Task: estimate the vdW-DF-cx result for AlGaNP (P3m1, #156) (at 1.5 GPa).
Answer: calculated band gap 0.00 eV

Task: estimate the PBEsol result for LaAuF6 (Fm-3m) (remark: without LO-TO splitting).
Answer: top optical phonon 548 cm-1

Task: estimate the r2SCAN+D3(BJ) result for W4InScCu2O16 (C2, #5).
Answer: energy of formation -2.22 eV/atom

Task: estimate the MS2 result for Rh3Y2Ge (R-3m, #166) (remark: doubtful: it includes the strain energy of another functional's geometry).
Answer: energy of formation -0.90 eV/atom

Q: What does HSE06 give for ZnAg2GeSeTe3 (Cm, #8)?
A: The volume is 29.4 Å³/atom.

Task: estimate the r²SCAN result for ZrCr2Mn (F-43m) (on the lattice of TiCr2Mn) (remark: doubtful).
Answer: lowest optical phonon at the zone centre (negative if imaginary) 297.7 cm⁻¹

Q: What does optB86b-vdW give for Ga2In3As2P3 (R3m, #160) (remark: doubtful: it includes the strain energy of another functional's geometry)?
A: The energy of formation is -0.21 eV/atom.

Q: What does r²SCAN give for CoZrAs (F-43m, #216) (-1.2% biaxial strain in the (001) plane)?
A: The calculated smallest direct gap is 2.146 eV.

Task: estimate the HSE06 result for In3LiBa (I-4m2, #119).
Answer: density of states within about 0.2 eV of the Fermi level 0.378 states/eV per atom

Task: estimate the HSE06 result for In2Au3Sc2 (R-3m, #166).
Answer: calculated band gap 0.00 eV

Q: What does r²SCAN give for ZnHgBe2Te4 (Cm, #8) (remark: without LO-TO splitting)?
A: The top optical phonon is 454 cm-1.

Task: estimate the r²SCAN result for Al3Si (Pm-3m, #221).
Answer: phonon-limited resistivity at 300 K 4.8 μΩ cm

Q: What does MACE-MPA-0 (machine-learned potential) give for WMnB4 (Immm, #71) (remark: doubtful: the cell and its end members may not have kept one structure)?
A: The energy of mixing from MnB2 and WB2 in the P6/mmm structure is -23.11 meV/atom.

Q: What does HSE06 give for RhAuSe2 (R-3m, #166)?
A: The density is 8.679 g/cm³, the mean distance to the nearest neighbour is 2.434 Å, the lattice constant a is 3.726 Å, the lattice constant c is 21.86 Å and the mean distance from the Rh site to its 6 nearest neighbours is 2.474 Å.

Q: What does PBEsol give for GaCuNaBO4 (I-4, #82)?
A: The elastic constant C33 is 124.4 GPa, the elastic constant C44 is 79.70 GPa, the Poisson's ratio (Hill average) is 0.343, the longitudinal speed of sound in a polycrystal is 6.382 km/s, the transverse speed of sound in a polycrystal is 3.119 km/s and the elastic Debye temperature is 484.2 K.

Task: estimate the PBEsol result for Hg2GeTe4 (I-42m, #121).
Answer: mean electron mass 0.05 m_e

Task: estimate the PBEsol result for TlY2RbSe4 (P-6m2, #187).
Answer: mean electron mass 0.65 m_e

Measurements on InN (P63mc) find a volume of 15.39 Å³/atom (diffraction).
Q: What does r²SCAN give for cubic InN?
A: The volume is 15.7 Å³/atom.

Task: estimate the LAK result for Al4N3P (Pm, #6) (remark: doubtful: it includes the strain energy of another functional's geometry).
Answer: energy of formation -1.13 eV/atom

Task: estimate the rev-vdW-DF2 result for CoAuP (F-43m, #216).
Answer: density of states within about 0.2 eV of the Fermi level 0.648 states/eV per atom, mean Fermi velocity 4.235 10⁵ m/s, spin polarisation near the Fermi level -9.73 % and largest spin moment on one atom 1.082 μB

When BaSiF6 (R-3m) is measured, the volume is 13.08 Å³/atom (diffraction).
Task: estimate the MS0 result for BaSiF6 (R-3m, #166).
Answer: volume 13.2 Å³/atom

Q: What does r²SCAN give for In4N3Sb (Pm, #6)?
A: The density of states within about 0.2 eV of the Fermi level is 0.130 states/eV per atom.

Task: estimate the r²SCAN result for PdSrAs (I41md, #109).
Answer: density of states within about 0.4 eV of the Fermi level 0.423 states/eV per atom and highest zone-centre vibration of the computed cell 212.9 cm⁻¹

Q: What does r²SCAN give for AlZnPt2Sr (I-4m2, #119)?
A: The resistivity from phonons at 300 K (in the basal plane) is 10.91 μΩ cm, the resistivity from phonons at 300 K (along c) is 12.18 μΩ cm, the electron-phonon coupling constant λ is 0.320 and the electrons' mean free path at 300 K is 12.30 nm.